Al2In2PSb3 (space group P1, No. 1), point defect Bi_Sb (site 2 of 3), substituted fraction x = 1/12 / r²SCAN+SOC (remark: doubtful: it includes the strain energy of another functional's geometry) / substitution energy: 0.61 eV
Cu2BaSe2(11-20) slab (space group P-3m1, No. 164), 6.3 Å thick film / r2SCAN / calculated smallest direct gap: 1.403 eV; vs experimental value: bulk Cu2BaSe2 (Pnma): band gap = 1.8 eV (powder, 295 K, diffuse reflectance)
Zn2AgPt2(100) slab (space group P4/mbm, No. 127), 11.0 Å thick film / r2SCAN / density of states within about 0.2 eV of the Fermi level: 0.239 states/eV per atom
Pt3YAs (space group I4mm, No. 107) / r2SCAN / density of states within about 0.2 eV of the Fermi level: 0.396 states/eV per atom
CuLa6Se5(010) slab (space group C2/m, No. 12), 19.1 Å thick film / PET-OMat-S (machine-learned potential) / surface energy: 0.77 J/m²
Na2LaSbTe4 (space group P2/m) / r2SCAN / lattice constant a: 7.876 Å / lattice constant b: 4.531 Å / lattice constant c: 7.917 Å
ZnMgGeSiAs4 (space group I-4, No. 82) / PBEsol / hole mass (harmonic mean over directions): 0.156 m_e / shear modulus (Hill average): 31.98 GPa / Young's modulus (Hill average): 82.45 GPa / elastic constant C11: 95.60 GPa / elastic constant C12: 49.13 GPa / elastic constant C13: 51.73 GPa
Ta3HfC2 (space group P6_3/mmc, No. 194), neutral point defect V_Hf, calculated in a cell of 48 atoms / optPBE-vdW / density of states within about 0.4 eV of the Fermi level: 0.558 states/eV per atom
Al2CS (space group I-42d), (110) surface, 10.6 Å film / PBEsol / ionization energy: 5.27 eV
SnAl4Au3Y2 (space group P-4m2, No. 115), neutral point defect V_Al (site 1 of 3), 40-atom supercell, referenced to the pure elements / HSE06 (remark: doubtful: it includes the strain energy of another functional's geometry) / formation energy: 2.40 eV
Cs2TeCl4Br2 (space group I4/mmm, No. 139) / r2SCAN / volume: 34.5 Å³ per atom
Ag3PSe4 (space group Pmn2_1, No. 31), point defect Si_Se (site 1 of 3), dopant: Si, 12.5% / PBEsol (remark: doubtful) / net spin moment of the cell: 0.234 μB / largest spin moment on one atom: 0.050 μB
Pb8Se3Te5 (space group P2/m, No. 10), neutral point defect V_Pb (site 3 of 5), calculated in a cell of 32 atoms / HSE06 / calculated widest gap near the Fermi level: 1.076 eV / calculated gap between filled and empty levels: 0.000 eV
Mn2WReTa4 (space group Pmm2, No. 25) / r2SCAN / density of states within about 0.4 eV of the Fermi level: 0.446 states/eV per atom / shear modulus (Hill average): 120.7 GPa / Young's modulus (Hill average): 313.8 GPa / energy of mixing from Ta2WMn and Ta2ReMn in the Pmma structure: -0.614 meV/atom / Poisson's ratio (Hill average): 0.300 / longitudinal speed of sound in a polycrystal: 5.102 km/s
AgInSe2 (silver indium selenide) (space group R-3m, No. 166), point defect Au_In, substituted fraction x = 1/7 / WC (remark: doubtful: it includes the strain energy of another functional's geometry) / substitution energy: 1.74 eV
Al3In2P4Sb (space group Cm, No. 8) / r2SCAN / volume: 24.0 Å³ per atom